monoclinic ordered Cd₀.₅Zn₀.₅O (space group Cm), Cm-ordered, unlike-pair fraction 50% | mBJ | calculated electronic band gap 1.76 eV
trigonal ordered Cd₀.₂₅Zn₀.₇₅S₀.₇₅Se₀.₂₅ (space group P3m1) | optB88-vdW | heat of formation -0.85 eV atom⁻¹
orthorhombic ordered NiP₀.₅As₀.₅ (space group Amm2), Amm2-ordered, unlike-pair fraction 61% | DFT-r2SCAN (remark: doubtful: it includes the strain energy of another functional's geometry) | total energy minus that of the Amm2 configuration in which 39% of pairs are unlike 15.30 meV atom⁻¹
TaWCr2P4 (space group Amm2), at 6 GPa | SevenNet-0 (machine-learned potential) (remark: doubtful: it relaxed to a cell whose proportions differ from the given one's by over 8%) | cell volume per atom 13.3 Å3/atom
hexagonal ordered W₀.₅Mo₀.₅Se₂ (space group P6̄m2), biaxial ε∥ = -3.6%, (0001) plane | GFN1-xTB (tight binding) (remark: doubtful: it relaxed to a cell whose proportions differ from the given one's by over 8%) | cell volume per atom 18.2 Å3/atom
rhombohedral BiInGa₂O₆ (space group R3) | DFT-r2SCAN | me* 0.62 m₀
monoclinic InGa₅N₆ (space group Cm), uniaxial [001] strain of +3%, laterally clamped | DFT-r2SCAN | calculated min. direct gap 1.315 eV
monoclinic ordered Hf₀.₅Zr₀.₂₅Ti₀.₂₅O₂ (space group P2) | DFT-PBE | cell volume per atom 13.6 Å3/atom
hexagonal cadmium sulphide (space group P6₃mc), at the lattice parameters of CdSe | PBE+D4 (remark: without LO-TO splitting) | highest-frequency Γ mode without LO–TO splitting 243 1/cm [lab value: CdS (F-43m): highest zone-centre phonon 246 cm⁻¹ (film, 4.1 nm, 100 K, in situ resonant Raman)]
IrPtCo2Cu2 (space group P3m1) | SevenNet-l3i5 (machine-learned potential) | cell volume per atom 12.8 Å3/atom
monoclinic HFeO₂ (space group Cm) | vdW-DF-C09 | maximum atom-resolved spin moment 3.625 μ_B [lab value: HFeO2 (Pnma): ordered moment 3.8 μB (powder, for Fe, quoted from Bocquet and Kennedy)]
CoNiSi4 (space group R-3m), +4.5% uniaxial strain along [0001] | DFT-PBE | electronic DOS in a window of about ±0.2 eV centered on the Fermi energy 0.211 states/eV per atom | strain energy Es 18.77 meV atom⁻¹ | uniaxial tensile stress (negative in compression) 8.957 GPa
ZnO (space group P42/mnm), -2.25% uniaxial strain along [100] | GW (G₀W₀@PBE) | calculated min. direct gap 1.832 eV [lab value: unstrained ZnO (P63mc): band gap 3.28 eV (powder, 300 K, photoluminescence)]
HfTiN2 (space group Pmmn) | DFT-PBE | electronic DOS in a window of about ±0.2 eV centered on the Fermi energy 0.358 states/eV per atom
trigonal Ga₅AlN₅P (space group P3m1), [11̄00]–[112̄0] shear strain: +0.75% | MACE-MPA-0 (machine-learned potential) | strain energy Es 0.167 meV atom⁻¹ | shear component of the stress tensor 0.564 GPa
tetragonal ordered Sn₀.₅Ge₀.₅S (space group P4mm) | r2SCAN+rVV10 | calculated min. direct gap 0.594 eV
MgZnO2 (space group P-6m2) | PBE+U | directionally averaged hole effective mass (harmonic mean) 1.085 m₀
LiBSiSe4 (space group I-4) | DFT-PBEsol (remark: doubtful) | me* 0.63 m₀
trigonal CaMg₂Bi₂ (space group P3̄m1) | PET-OMat-S (machine-learned potential) | elastic stiffness constant C44 20.94 GPa | Hill-averaged Poisson ratio 0.254 | speed of sound (longitudinal, polycrystalline) 3.361 km/s | aggregate shear-wave velocity VS 1.929 km/s | Debye temperature (elastic) 203.4 K
ZrMo3N4 (space group P-3m1), at 6 GPa | DFT-r2SCAN | relative volume variation -1.775 %
B2 ScRu | DFT-PBE | cell volume per atom 16.5 Å3/atom [lab value: volume 16.43 Å³/atom (diffraction)]
wurtzite H₄NF, biaxial ε∥ = -1%, (0001) plane | DFT-r2SCAN | min. optical phonon freq. at Γ (imag. as negative) 55.98 1/cm | mean electronic dielectric constant ε∞ 1.744 | directionally averaged long-wavelength refractive index 1.321 | ne − no 0.002 [lab value: unstrained H4NF (solid, P63mc): refractive index 1.315 (at 589 nm, hexagonal)]
monoclinic Cs₂KCoO₃ (space group P2₁/c) | PBE+U | heat of formation -1.49 eV atom⁻¹
rhombohedral ordered Mg₀.₄Zn₀.₆O (space group R3m), under uniaxial strain of -2% in the [0001] direction | DFT-PBE | mean ε_trans 0.552 %
ZrSSe (space group C2/m) | PBE+D3(BJ) | calculated electronic band gap 0.19 eV [lab value: ZrSSe (alloy, P-3m1): band gap 1.32 eV (optical absorption)]
monoclinic ordered Mg₀.₆Cd₀.₂Hg₀.₂S₀.₂Se₀.₈ (space group Pm) | DFT-PBE | directionally averaged hole effective mass (harmonic mean) 0.284 m₀
monoclinic In₂AlPAs₂ (space group Cm), at 3 GPa | DFT (LDA) | calculated min. direct gap 0.895 eV
WMoReS₆, two-dimensional (2D) nanosheet | MS2 | work function φ 4.35 eV
cubic In₆PtGe₂O₉ (space group Fm3̄m), biaxial ε∥ = +1%, (001) plane | SevenNet-l3i5 (machine-learned potential) | cell volume per atom 15.0 Å3/atom [lab value: unstrained In6PtGe2O9 (Fm-3m): volume 14.14 Å³/atom (293 K, diffraction)]
hexagonal Li3Sb (space group P63/mmc) | HSE06@PBE | calculated electronic band gap 0.95 eV [lab value: band gap 1.0 eV (hexagonal, n-type)]
trigonal W₂MoNbS₈ (space group P3m1) | rev-vdW-DF2 (remark: doubtful: it includes the strain energy of another functional's geometry) | heat of formation -1.06 eV atom⁻¹
cubic SrSnNbTiO₆ (space group F4̄3m) | PBE+U | electronic DOS in a window of about ±0.2 eV centered on the Fermi energy 0.288 states/eV per atom